Simulation summary

ZrTi2Pt3Si3 (P3m1, no. 156), (0001)-plane biaxial strain: +1%; HSE06 (remark: doubtful: the result may have an error that comes from the set-up or the analysis); mean electron mass 0.73 electron masses
NbRu5Ge4 (P4/mmm, no. 123); PBEsol; density of states within about 0.2 eV of the Fermi level 0.427 states/eV per atom; shear modulus (Hill average) 78.73 GPa; Young's modulus (Hill average) 213.4 GPa; elastic constant C11 400.1 GPa; elastic constant C12 147.2 GPa; elastic constant C13 186.9 GPa
In6P3BiSb2 (P3m1, no. 156); PBEsol; volume 30.3 Å³ per atom
VAu5As (P4/mmm, no. 123); PBEsol (remark: not the ground state); shear modulus (Hill average) 29.47 GPa; Young's modulus (Hill average) 82.27 GPa; elastic constant C11 160.9 GPa; elastic constant C12 115.0 GPa; elastic constant C13 119.5 GPa; elastic constant C33 155.5 GPa
MoCrPt6 (P4/mmm, no. 123); r²SCAN; volume 15.1 Å³ per atom
Ta2O5 (Cmmm, no. 65); SevenNet-l3i5 (machine-learned potential); volume 14.2 Å³ per atom [experiment: Ta2O5 (Pmmm): volume = 12.73 Å³/atom (diffraction)]
In4SnC2S (P-6m2); r²SCAN; density 7.119 g/cm³; mean distance to the nearest neighbour 2.536 Å; lattice constant a 3.551 Å; lattice constant c 13.54 Å; mean distance from the S site to its 6 nearest neighbours 2.756 Å
HfGeO4 (Cmmm); rev-vdW-DF2; mean electron mass 0.33 electron masses
InAl3Te4 (P63mc); PBEsol+D3(BJ); energy of formation -0.21 eV per atom
Mg6SnSiNF (F-43m, no. 216), -0.8% strain applied along the [111] axis; PET-MAD-S 1.6 (machine-learned potential); energy relative to the unstrained cell 0.381 meV/atom; uniaxial stress, positive in tension -0.917 GPa
KIn3P2Te2 (P-4m2, no. 115); r²SCAN; hole mass (harmonic mean over directions) 0.918 m_e
Ba2TiSnO6 (P4/mmm, no. 123), P4/mmm ordering, 67% unlike pairs; HSE06; energy relative to the Fm-3m order 7.394 meV/atom